Calculated properties

hybrid DFT (HSE06) gives ScGa₂Br₅ (C2/c, No. 15) a calculated bandgap energy of 2.91 eV.

hybrid DFT (HSE06) predicts that Na₂CdHfO₄ (P2/m, No. 10) has a calculated bandgap energy of 3.85 eV.

hybrid DFT (HSE06) gives YGaCl4 (C2/c) a calculated bandgap energy of 4.38 eV.

DFT (r2SCAN) gives La₂MgIr₃Si₄ (P-4m2, No. 115) a calculated bandgap energy of 0.00 eV.

hybrid DFT (HSE06) predicts that SrHf₄(AsO₄)₆ (R-3, No. 148) has a calculated bandgap energy of 6.48 eV.

r2SCAN+rVV10 predicts that C26H30Co2N16O6 (P-1) has a calculated bandgap energy of 0.88 eV.

hybrid DFT (HSE06) predicts that Y₂BeAlBO₇ (P2₁, No. 4) has a calculated bandgap energy of 6.85 eV.

hybrid DFT (HSE06) gives K2BaGeO4 (I-4) a calculated bandgap energy of 4.50 eV.

hybrid DFT (HSE06) predicts that NaCoScCl6 (P-31c) has a calculated bandgap energy of 4.43 eV.

hybrid DFT (HSE06) predicts that Ta₂CTeSe (P3m1, No. 156) has a calculated bandgap energy of 0.00 eV.

hybrid DFT (HSE06) gives K6NbAs4 (P63mc) a calculated bandgap energy of 0.00 eV.

hybrid DFT (HSE06) gives thallium selenate (Pnma, No. 62) a calculated bandgap energy of 4.56 eV.

DFT (r2SCAN) predicts that Ba₃RhIn (C2/m, No. 12) has a calculated bandgap energy of 0.00 eV.

r2SCAN+rVV10 gives germanium monosulfide (P6₃mc, No. 186) a calculated bandgap energy of 0.58 eV. In the lab, GeS (Pnma) shows a band gap of 1.59 eV (single crystal, room-temperature absorption).

hybrid DFT (HSE06) predicts that Na₃ScCr₂O₆ (C2/m, No. 12) has a calculated bandgap energy of 5.13 eV.

hybrid DFT (HSE06) gives K3SmF6 (P21/c) (remark: 4f levels left out) a calculated bandgap energy of 8.62 eV.